Simulation summary

| Formula | Space group | System | Functional | Remark | Result | expt. |
|---|---|---|---|---|---|---|
| beta-cristobalite silica | Fd3̄m, #227 | - | non-SCC DFTB (tight binding) | - | cell volume per atom 16.2 Å3/atom | volume = 15.04 Å³/atom (diffraction) |
| cubic barium titanate | Pm3̄m, #221 | sheared by +1.5% between the [001] and [110] axes | DFT-PBEsol | without LO-TO splitting | top zone-centre optical mode 474 cm-1 | unstrained BaTiO3 (tetragonal perovskite, P4mm): highest zone-centre phonon = 520 cm⁻¹ (powder, 300 K, Raman spectroscopy) |
| Cr₃Mn | Cmcm, #63 | - | PET-OMat-S (machine-learned potential) | - | formation enthalpy 0.01 eV/atom | - |
| ordered PbS₀.₄Se₀.₂Te₀.₄ | I4mm, #107 | under 2 GPa pressure | PET-OMat-S (machine-learned potential) | - | cell volume per atom 30.1 Å3/atom | - |
| chalcopyrite ZnSiAs2 | I-42d | +1.2% uniaxial strain along [001] | B3LYP | - | computed direct gap Eg,dir 2.278 eV | unstrained ZnSiAs2 (I-42d): smallest direct gap = 2.13 eV (300 K, A transition, electroreflectance) |
| TiPt₃Al₅ | Imm2, #44 | under uniaxial strain of +1% in the [100] direction | DFT-r2SCAN | - | near-Fermi-level density of states (DOS, window half-width ≈ 0.2 eV) 0.542 states/eV per atom; energy difference ΔE with respect to the unstrained lattice 0.748 meV per atom; stress along the uniaxial loading direction (positive for tension) 1.506 GPa | - |
| Hf₂N₂Se | P6₃/mmc, #194 | - | DFT (LDA) | doubtful: it includes the strain energy of another functional's geometry | formation enthalpy -2.16 eV/atom | - |
| ordered Mg₂PdGa₀.₅Al₀.₅ | P6̄2m, #189 | - | DFT-PBEsol | - | relative energy vs. P6̄m2 ordering -2.347 meV per atom | - |
| NbSe | P-6m2 | on the lattice of NbS | PBEsol+DMFT | - | max. long-lived d moment (PM state) 0.085 μ_B; largest instantaneous d-shell magnetic moment 1.725 μ_B; quasiparticle mass enhancement 1.109 | - |
| Nb6AgPd3 | Amm2 | - | PET-OMat-S (machine-learned potential) | - | compression modulus 161 GPa | - |
| TiMoCo6 | Fm-3m | - | vdW-DF2 | - | compression modulus 204 GPa | - |
| YAG (Y3Al5O12) | Ia-3d | - | DFT-HSE06 | - | computed bandgap 6.27 eV | optical gap = 6.2 eV (garnet, approximate, ultraviolet absorption) |
| ScRhSnAl₄ | P4/mmm, #123 | - | DFT-HSE06 | - | near-Fermi-level density of states (DOS, window half-width ≈ 0.2 eV) 0.251 states/eV per atom | - |
| Zr2MnFeIr2Al2 | P-4m2 | - | rVV10 | - | softest optical mode frequency at q = 0 (negative if unstable) 103.8 cm-1 | - |
| Pb₂CdBr₆ | P3̄1m, #162 | under uniaxial strain of -1% in the [112̄0] direction | r2SCAN+rVV10 | - | cell volume per atom 33.3 Å3/atom | - |
| Ni₂Pd₄Cu₃Al₃ | P3m1, #156 | - | SevenNet-l3i5 (machine-learned potential) | without LO-TO splitting | top zone-centre optical mode 304 cm-1 | - |
| MoTaSnS₆ | Cm, #8 | - | r2SCAN+SOC | - | near-Fermi-level density of states (DOS, window half-width ≈ 0.2 eV) 0.342 states/eV per atom | - |
| CoRh₆Ni | I4/mmm, #139 | fixed CoRh₆Pt cell | DFT-HSE06 | - | computed bandgap 0.00 eV | - |
| IrCu₂Te₆ | P3̄1m, #162 | - | DFT-PBEsol | - | formation enthalpy -0.12 eV/atom | - |
| ordered Hf₂Sc₀.₅Ga₀.₅N | P6̄m2, #187 | under uniaxial strain of +2% in the [11̄00] direction | DFT-r2SCAN | - | cell volume per atom 16.6 Å3/atom | - |
| PSiF₇ | P1̄, #2 | - | rVV10 | - | computed bandgap 3.75 eV | - |
| body-centered cubic vanadium | - | under uniaxial strain of +2.25% in the [111] direction | DFT-r2SCAN | - | cell volume per atom 13.3 Å3/atom | unstrained V (Im-3m): volume = 13.73 Å³/atom (diffraction) |
| Cu4Hg2SnGeTe8 | Amm2 | - | MACE-MPA-0 (machine-learned potential) | - | cell volume per atom 30.6 Å3/atom | - |
| ScNb₂O₆ | P2₁, #4 | - | PBEsol+DMFT | - | max. long-lived d moment (PM state) 0.226 μ_B; largest instantaneous d-shell magnetic moment 1.413 μ_B; quasiparticle mass enhancement 1.274 | - |